DFT results

Crystal & Symmetry & Case & Functional & Theoretical band gap [eV] & measured \\
\hline
TiRhZn & Cmcm, orthorhombic & - & BLYP & 0.00 & - \\
FePd$_3$ & R$\bar{3}$m, rhombohedral & (11$\bar{2}$0) surface plane, 8.2 Å slab & HSE & 0.00 & bulk FePd3 (Pm-3m): band gap = 0 eV (a metal, no gap) \\
HfSTe & P3m1, trigonal & two-dimensional (2D) nanosheet, thickness 1 layer & r²SCAN & 0.22 & - \\
Ba2Y2SbAs & Cmcm & - & vdW-DF-C09 & 0.00 & - \\
Mo$_5$Ag & C2/m, monoclinic & - & HISS & 0.00 & - \\
Fr$_4$RbBr$_5$ & Immm, orthorhombic & (100) surface plane, 10.2 Å slab & GGA-PBEsol & 3.59 & - \\
CeAgAs2 & P4/nmm & - & HSE & 0.00 & - \\
chalcopyrite MgSnAs2 & I-42d & - & HSE12 & 1.56 & - \\
FeB4 & Pnnm & - & GGA-PBEsol & 0.00 & band gap = 0 eV (a metal, no gap) \\
Mg$_2$PdAl & P6$_3$/mmc, hexagonal & (0001) surface plane, 12.9 Å slab & BLYP & 0.00 & - \\
MgScRhPd & F-43m & (110) surface, 8.9 Å film & BLYP & 0.00 & - \\
CaCo4As2 & - & (100) film, about 14 Å thick (on the ordered crystal's own axes), with P for the outermost As & HSE & 0.00 & - \\